Crystal, Space group, System, Method, Remark, Result, measured
CaSn₂O₅, C2/c, -, r2SCAN+D3(BJ)-ATM, -, ΔEf -2.17 eV per atom, -
Cs₄Au₂PAs, Amm2, -, MS1, -, ΔEf -0.52 eV per atom, -
SrPbCu₂O₂Se₂, P3m1, cell parameters taken from SrPbCu₂O₂S₂, r2SCAN+rVV10, -, avg. NN distance rNN 2.112 Å; mean distance d_avg of the 3 nearest atoms from the Se site 2.325 Å, -
LaSc₂Ni, P4/mmm, -, GGA-PBEsol, -, ΔEf -0.20 eV per atom, -
HfZr₂TiO₈, I4̄2m, (001) plane strained biaxially by +1%, GGA-PBEsol, without LO-TO splitting, ω_max(Γ) 720 cm-1, -
HgBe3S2Se2, Pmm2, -1.6% biaxial strain in the (001) plane, r²SCAN, without LO-TO splitting, ω_max(Γ) 613 cm-1, -
BaAgAsSe₃, P2₁/m, cell parameters taken from BaAgSbSe₃, r²SCAN, -, avg. NN distance rNN 2.717 Å; mean distance d_avg of the 6 nearest atoms from the As site 2.846 Å, -
ordered Hg₀.₇₅Zn₀.₂₅Te, Amm2, pressure: 2 GPa, r²SCAN, -, volume per atom 32.2 Å³/atom, -
Y₃ZnAl₂, P4/mmm, -, GGA-PBEsol, -, volume per atom 22.4 Å³/atom, -
beta-cristobalite SiO₂, I4̄2d, (110) plane strained biaxially by +3%, HSE, -, volume per atom 16.2 Å³/atom, unstrained SiO2 (P3221): volume 12.57 Å³/atom (diffraction)
AuCd₂AlSe₄, I4̄2m, -, DFT-LDA, without LO-TO splitting, ω_max(Γ) 344 cm-1, -
SiF₄, I4̄3m, -, DFT-LDA, without LO-TO splitting, ω_max(Γ) 971 cm-1, -
LaAg3Si, I4mm, -, GGA-PBEsol, -, theoretical density 7.946 g/cc; avg. NN distance rNN 2.644 Å; unit-cell edge length a 4.369 Å; c 10.74 Å; mean distance d_avg of the 5 nearest atoms from the Si site 2.505 Å, -
Ba₄Zn₃HgAs₄, P1, -, HSE, -, volume per atom 29.3 Å³/atom, -
SrO, F4̄3m, cell parameters taken from BaO, DFT-LDA, -, one-third of the trace of the high-frequency dielectric tensor 3.382; isotropically averaged refractive index n(λ → ∞) 1.839; extraordinary minus ordinary refractive index 0.000, "unstrained SrO (Fm-3m): electronic permittivity 3.31 (square of refractive index); unstrained SrO (rock-salt, Fm-3m): refractive index 1.87 (at 589 nm)"
MgCd₂S₂Se, Imm2, pressure: 2 GPa, HSE, -, unit-cell edge length a 4.130 Å; b-axis length 4.141 Å; c 17.43 Å; theoretical density 4.370 g/cc; avg. NN distance rNN 2.498 Å; d_min(Cd–first shell) 2.523 Å, -
K2Na2GeO4, C2/m, on the lattice of K2Na2SnO4, r2SCAN+D3(BJ), -, calculated lowest direct band-gap energy E_dir 1.205 eV, -
CsBeBrCl₂, Cc, -, r²SCAN, -, ΔEf -1.88 eV per atom, -
rhombohedral LaFeO₃, -, -, GGA-PBEsol, doubtful, volume per atom 11.2 Å³/atom, LaFeO3 (Pnma): volume 12.11 Å³/atom (diffraction)
BaCuPF, P4/nmm, -, WC, -, N(E) within ~0.2 eV of EF 0.337 states/eV per atom, -
TiNb₂Mo₃, Cmm2, (100) plane strained biaxially by +1.2%, MACE-MPA-0 (machine-learned potential), without LO-TO splitting, ω_max(Γ) 218 cm-1, -
ScMnAsO, P4/nmm, -, rVV10, -, volume per atom 14.6 Å³/atom, -
Co2Ni2GeSi, P4mm, -, MACE-MPA-0 (machine-learned potential), -, lowest zone-centre optic mode frequency (negative when imaginary) 111.2 cm-1, -
Ca₃Al₂O₆, I4/mmm, -, rigid-ion Morse (force field), -, volume per atom 11.5 Å³/atom, Ca3Al2O6 (Pm-3m): volume 13.43 Å³/atom (diffraction)
Pd10CdIn, C2/m, -, GGA-PBEsol, doubtful: it relaxed to a cell whose proportions differ from the given one's by over 8%, bulk modulus 182 GPa, -
ordered AlTe₀.₅S₀.₅, C2/m, -, r2SCAN+D3(BJ), -, theoretical density 3.333 g/cc; avg. NN distance rNN 2.407 Å; unit-cell edge length a 17.14 Å; b-axis length 3.853 Å; c 6.581 Å; lattice parameter β (conventional cell) 101.6 deg, -
KNa₂ZnH₅, Immm, "biaxially strained by -1.5% in the (001) plane, cell otherwise fixed", r²SCAN, -, lowest zone-centre optic mode frequency (negative when imaginary) 86.32 cm-1; one-third of the trace of the high-frequency dielectric tensor 3.836; isotropically averaged refractive index n(λ → ∞) 1.959, -
SrMgZn₂Ge₂, P3̄m1, -, GGA-PBEsol, -, ΔEf -0.35 eV per atom, -
GeSi₅, P3m1, -, PBEsol on HSE06 bands + SOC, doubtful, directionally averaged electron mobility at 300 K 1402 cm² V⁻¹ s⁻¹; mobility of electrons within the basal plane at T = 300 K 1424 cm² V⁻¹ s⁻¹; μe along c at 300 K 1358 cm² V⁻¹ s⁻¹; mean μe in the strained plane at 300 K 1424 cm² V⁻¹ s⁻¹; electron mobility μe normal to the strain plane at 300 K 1358 cm² V⁻¹ s⁻¹, -
Ge₅C₃, Cm, -, r²SCAN, -, N(E) within ~0.2 eV of EF 0.100 states/eV per atom, -
H4PbNCl3, R3, -, PET-MAD-S 1.6 (machine-learned potential), -, ΔEf -0.88 eV per atom, -
W₅Cu, P4/mmm, -, HSE12s, -, calculated E_gap 0.00 eV, -